LDA gives Hf<sub>2</sub>RhRu (space group P4/mmm) a density of states within about 0.2 eV of the Fermi level of 0.708 states/eV per atom and a mean Fermi velocity of 4.083 10⁵ m/s.

GGA-PBEsol predicts that a (100) film of Ta2Al3 (about 9 Å thick, with Cu for the outermost Al) has a density of states within about 0.2 eV of the Fermi level of 0.526 states/eV per atom.

r²SCAN predicts that the (110) Co<sub>2</sub>TaTi surface (space group P4/mmm) (6.0 Å slab) has a density of states within about 0.2 eV of the Fermi level of 0.995 states/eV per atom.

HISS+SOC gives a (100) film of Ta2WMo6 (about 12 Å thick (on the ordered crystal's own axes)) a density of states within about 0.2 eV of the Fermi level of 0.430 states/eV per atom.

LDA gives CaIrGaAl (space group R3m) a density of states within about 0.2 eV of the Fermi level of 0.392 states/eV per atom and a mean Fermi velocity of 5.435 10⁵ m/s.

r2SCAN-L gives CuNiSi<sub>2</sub>Y (space group I-4m2) a density of states within about 0.2 eV of the Fermi level of 0.386 states/eV per atom.

HSE gives the (010) C<sub>2</sub>PS<sub>3</sub>Y<sub>6</sub> surface (space group C2/m) (5.6 Å slab) a density of states within about 0.2 eV of the Fermi level of 0.190 states/eV per atom.

GGA-PBEsol gives CoPd (space group P-6m2) a density of states within about 0.2 eV of the Fermi level of 1.069 states/eV per atom, a spin polarisation near the Fermi level of -68.68 % and a largest spin moment on one atom of 2.030 μB. Measurements on CoPd (alloy, Fm-3m) find an ordered moment of 2 μB (for Co, neutron diffuse scattering).

GGA-PBEsol gives Ba<sub>3</sub>Ga<sub>2</sub> (space group C2/c) a density of states within about 0.2 eV of the Fermi level of 0.673 states/eV per atom, a shear modulus (Hill average) of 8.83 GPa, a Young's modulus (Hill average) of 23.48 GPa, a Poisson's ratio (Hill average) of 0.330, a longitudinal speed of sound in a polycrystal of 2.570 km/s and a transverse speed of sound in a polycrystal of 1.294 km/s.

LDA predicts that the (010) PtSiY<sub>2</sub> surface (space group Amm2) (9.9 Å slab) has a density of states within about 0.2 eV of the Fermi level of 0.872 states/eV per atom.

LDA+SOC predicts that Ga (space group Cmcm) has a density of states within about 0.2 eV of the Fermi level of 0.354 states/eV per atom and a mean Fermi velocity of 13.46 10⁵ m/s.

r2SCAN+rVV10 predicts that the (110) RuTaTiW surface (space group P4mm) (8.9 Å slab) has a density of states within about 0.2 eV of the Fermi level of 0.790 states/eV per atom.